Computed values

[HSE06] NiPtSe2 [Pnnm, No. 58]: calculated bandgap energy = 0.0 eV
[LC-ωPBE] CdPb2SnS4 [C2/m, No. 12], at the lattice parameters of MgPb2SnS4 (remark: doubtful: the step to a band edge, which was taken from another method's bands, may not hold here): calculated bandgap energy = 4.4 eV
[r2SCAN+D3(BJ)] C6BrCl2N3O6 [C2], at 1.5 GPa: calculated bandgap energy = 2.6 eV
[HSE06] Ta4SnC2As [P-6m2]: calculated bandgap energy = 0.0 eV
[MS-PBEl] Cu2Bi [P63/mmc, No. 194], at the lattice parameters of Cu2In: calculated bandgap energy = 0.0 eV
[RS-DDH] NaBaTeF [P4/nmm, No. 129]: calculated bandgap energy = 4.0 eV
[GW (G0W0@HSE06)] SnCl2F [I4/mmm, No. 139]: calculated bandgap energy = 3.6 eV
[PBEsol] MnOs6Al5 [Cmmm, No. 65]: calculated bandgap energy = 0.0 eV
[HSE12s] Ba6Pt5O15 [R32, No. 155], at the lattice parameters of Ba6Ni5O15 (remark: doubtful: a missing or small moment may come from starting with too little spin, or none): calculated bandgap energy = 1.4 eV
[HSE06] C16Co2F24Se8 [P-1, No. 2]: calculated bandgap energy = 1.1 eV
[AM05] LTO La2CuO4: calculated bandgap energy = 0.0 eV
[AM05] VFe2Al [Fm-3m, No. 225], under biaxial strain of -0.5% in the (001) plane: calculated bandgap energy = 0.0 eV
[HSE06] Au4Ge [I-42m, No. 121], at the lattice parameters of Au4Si: calculated bandgap energy = 0.0 eV
[HSE06] Sr3N2 [C2/m, No. 12], under uniaxial strain of +1.5% in the [100] direction: calculated bandgap energy = 1.4 eV
[PBEsol] tetragonal SrTiO3 [I4/mcm], -1% biaxial strain in the (001) plane: calculated bandgap energy = 2.0 eV [expt.: unstrained SrTiO3 (perovskite, I4/mcm): band gap 3.22 eV (single crystal, 8 K, photoluminescence)]
[GAM] TaNb2W4Ru [R-3m, No. 166]: calculated bandgap energy = 0.0 eV
[HSE06] MnInAl2 [I4/mmm, No. 139]: calculated bandgap energy = 0.0 eV
[HSE06+D3(BJ)] C2Cl6Br5SeTa [Cmc21, No. 36]: calculated bandgap energy = 2.8 eV
[HISS] PdPtB [Pmn21, No. 31]: calculated bandgap energy = 0.0 eV
[PBEsol+DMFT] TaCrIr6 [P4/mmm, No. 123]: calculated bandgap energy = 0.0 eV
[DD-r2SCANH] BaB2F8 [P-3m1], on the lattice of SrB2F8: calculated bandgap energy = 14.4 eV
[B1WC] SnS2 [R-3m, No. 166], under uniaxial strain of +2.4% in the [1-100] direction: calculated bandgap energy = 2.0 eV [expt.: unstrained SnS2 (berndtite, P-3m1): band gap 2.1 eV]
[HSEsol] Cr4SnS8 [F-43m, No. 216], FM configuration: calculated bandgap energy = 0.0 eV
[HSE06] RhCo7 [P-6m2], +2.4% biaxial strain in the (11-20) plane, other dimensions held: calculated bandgap energy = 0.0 eV
[LDA] gamma-GaSe [R3m], +1.5% uniaxial strain along [11-20]: calculated bandgap energy = 0.7 eV [expt.: unstrained GaSe (R3m): band gap 2.01 eV (295 K, photoluminescence peak)]
[HSE06] AlGaO3 [C2/c, No. 15], under biaxial strain of +0.8% in the (001) plane: calculated bandgap energy = 4.8 eV [expt.: AlGaO3 (alloy, R-3c): band gap 6.45 eV (film, XPS energy-loss onset)]
[HSE03] Rh2ZnCoBi8 [I4/mmm]: calculated bandgap energy = 0.0 eV
[PBEsol] MoGe2 [P6222, No. 180], under biaxial strain of +1.5% in the (0001) plane: calculated bandgap energy = 0.0 eV [expt.: unstrained MoGe2 (phase not stated): band gap 0 eV (metallic, no gap)]
[DD-r2SCANH] Sn6H16O4P2 [P-1, No. 2]: calculated bandgap energy = 3.8 eV
[PBEsol+D3(BJ)] AsS [C2/c, No. 15]: calculated bandgap energy = 1.6 eV [expt.: AsS (P21/c): band gap 2.4 eV (single crystal, photoconductivity threshold)]
[HSE06@PBE] SnSO3 [P21/m, No. 11]: calculated bandgap energy = 3.9 eV
[HSE12s] ordered W0.5Mo0.5Ru [P4/mmm, No. 123]: calculated bandgap energy = 0.0 eV